First-principles data

Crystal	Method	Cell volume per atom [Å^3/atom]	measured
cubic perovskite ETO	PBE	12	volume 11.91 Å³/atom (diffraction)